Calculated properties

| formula | symmetry | case | method | remark | result | experiment |
|---|---|---|---|---|---|---|
| chromium metal | Im-3m | strained +4.5% in shear between [001] and [110] | ADP (force field) | - | strain energy per atom 8.767 meV atom⁻¹; shear stress τ 5.734 GPa | - |
| MoPd4 | R-3m | - | r2SCAN | - | near-Fermi-level density of states (DOS, window half-width ≈ 0.2 eV) 1.169 states/eV per atom; G_H 52.47 GPa; Young's modulus E in the Hill approximation 144.8 GPa; stiffness matrix element C11 289.8 GPa; stiffness matrix element C12 204.1 GPa; stiffness matrix element C13 120.2 GPa | - |
| VTi2Pt2S10 | P-3m1 | - | r²SCAN+D3(BJ) | - | ΔH_f -1.03 eV per atom | - |
| tantalum disilicide | Pnma | keeping the MoSi2 lattice | r2SCAN | - | 589 nm reflectivity 37.77 %; n(589 nm) 3.263; optical extinction coefficient at a wavelength of 589 nm 1.674; n(193 nm) 2.668; optical extinction coefficient at a wavelength of 193 nm 3.354 | unstrained TaSi2 (P6222): refractive index = 3.607 |
| Sr2HfIrO6 | C2/m | - | PBEsol+SOC | - | theoretical bandgap energy 0.00 eV | - |
| Ag4AlGa3Te8 | P1 | - | M06-2X | - | theoretical direct band gap 4.103 eV | - |
| V4RhPt | F-43m | ε_biax = +2.4% in the (001) plane | MS-B86bl | - | near-Fermi-level density of states (DOS, window half-width ≈ 0.2 eV) 0.831 states/eV per atom | - |
| CuCd2ScTe4 | Aem2 | - | WC | doubtful: it includes the strain energy of another functional's geometry | energy relative to the ordered I-42m structure 7.679 meV atom⁻¹ | - |
| HHgOF | Pmn2_1 | - | r²SCAN-L | doubtful: it includes the strain energy of another functional's geometry | ΔH_f -1.06 eV per atom | - |
| CoRu2Ni2 | I4mm | - | PET-OMat-S (machine-learned potential) | - | ΔH_f 0.15 eV per atom | - |
| Sr2Au6In | Fm-3m | - | TPSS | doubtful | near-Fermi-level density of states (DOS, window half-width ≈ 0.2 eV) 0.248 states/eV per atom | - |
| C2H10N2OSe3W | P2_1/c | keeping the C2H10N2OS3W lattice | OFR2 | - | conduction-band effective mass 2.77 m_e | - |
| Ti2VSSe5 | P3m1 | - | PBEsol+DMFT | - | largest screened d-shell local moment in the paramagnetic phase 0.960 Bohr magnetons; instantaneous d-shell moment (maximum over sites) 2.021 Bohr magnetons; quasiparticle mass enhancement factor m*/m_b 1.812 | - |
| Zn2PN3 | Cmc21 | +2.4% uniaxial strain along [100] | HSE06 | - | cell parameter a 9.586 Å; b 5.422 Å; cell length c 4.899 Å; crystallographic density D_x 5.314 g/cm3; ⟨d_NN⟩ 1.760 Å; d_min(P–first shell) 1.613 Å | Zn2PN3 (Cmc21): a = 9.378, b = 5.477, c = 4.924 Å (powder X-ray diffraction, on the paper's own axes) |
| Ga4Al3InAs6Sb2 | Cm | +1.2% uniaxial strain along [100] | HSE06 | - | theoretical bandgap energy 0.98 eV | - |
| Fe2TeSeS2 | Pm | ε_biax = +2% in the (100) plane | PBEsol | doubtful: the gap is so narrow that the bands may be crossed or inverted | theoretical bandgap energy 0.08 eV | - |